DFT results

With PBE, we obtain for orthorhombic Mn1 Rb2 Te2 [Ibam, No. 72] (-2.25% biaxial strain in the (001) plane, other dimensions held) a largest local magnetic moment (spin contribution) of 4.674 μ_B, an energy relative to the unstrained structure of 5.652 meV per atom and an average in-plane stress (σxx + σyy)/2 (tensile > 0) of -1.066 GPa.

With PET-MAD-S 1.6 (machine-learned potential), we obtain for BaAl4 [I4/mmm] (+3% biaxial strain in the (001) plane) a cell volume per atom of 24.5 Å3/atom.

Calculations on rhombohedral In1 Sb3 Te6 [R3m, No. 160] with PBE+D3(BJ) yield a cell volume per atom of 31.1 Å3/atom.

Calculations on monoclinic Li3 O6 Tl1 V2 [Pc, No. 7] with PBE+U yield a largest local magnetic moment (spin contribution) of 1.050 μ_B.

With HSE06@PBE, we obtain for NaNbO3 [R3c] a calculated minimum direct band gap of 4.568 eV. As measured, NaNbO3 (Pbcm) has a smallest direct gap of 4.45 eV (295 K, spectroscopic ellipsometry).

Calculations on rhombohedral C1 Hf2 N4 Ti3 [R3m, No. 160] (+2.25% shear strain between [0001] and [1-100]) with revPBE yield a D(E) averaged from about 0.2 eV below to about 0.2 eV above EF of 0.354 states/eV per atom.

Calculations on Rh2O3 [R-3c] with r²SCAN+D3(BJ) yield a conduction-band effective mass of 2.77 m₀.

With PBE, we obtain for a sheet of Sb2Se3 a conduction band minimum below the vacuum level of 4.96 eV.

With RPBE, we obtain for tetragonal Co4 Cu1 Ta2 Ti3 [P4mm, No. 99] (on the lattice of Ti3Ta2Ru4Cu) a magnetic moment per atom of 0.45 μB/atom.

Calculations on ZnWO4 [P2/c] with PBE (remark: doubtful) yield a directional harmonic mean hole mass ⟨1/mh*⟩⁻¹ of 1.727 m₀.

Calculations on Pb2ZnN2 [I4/mmm] (at 5 GPa) with PET-OMAD-S (machine-learned potential) yield a cell volume per atom of 16.7 Å3/atom.

Calculations on monoclinic C4 Ta2 Ti1 V1 [C2/m, No. 12] (-1.2% uniaxial strain along [010]) with PBEsol yield a cell volume per atom of 10.2 Å3/atom.

Calculations on Ni2Al [P-3m1] (+3% uniaxial strain along [11-20]) with r²SCAN+rVV10 yield a D(E) averaged from about 0.2 eV below to about 0.2 eV above EF of 0.509 states/eV per atom, an energy relative to the unstrained structure of 1.296 meV per atom and a uniaxial normal stress (compression negative) of 2.315 GPa.

With PBEsol, we obtain for PbTi2ZrO6 [P4/mmm] a D(E) averaged from about 0.2 eV below to about 0.2 eV above EF of 0.320 states/eV per atom.

Calculations on Y2TaNbO8 [Pnc2] with PBEsol yield a directional harmonic mean hole mass ⟨1/mh*⟩⁻¹ of 2.919 m₀.

Calculations on hexagonal Mn2 Ti1 [P63/mmc, No. 194] (-3% uniaxial strain along [1-100]) with PBEsol yield a D(E) averaged from about 0.4 eV below to about 0.4 eV above EF of 1.260 states/eV per atom, an energy relative to the unstrained structure of 5.812 meV per atom and a uniaxial normal stress (compression negative) of -5.245 GPa.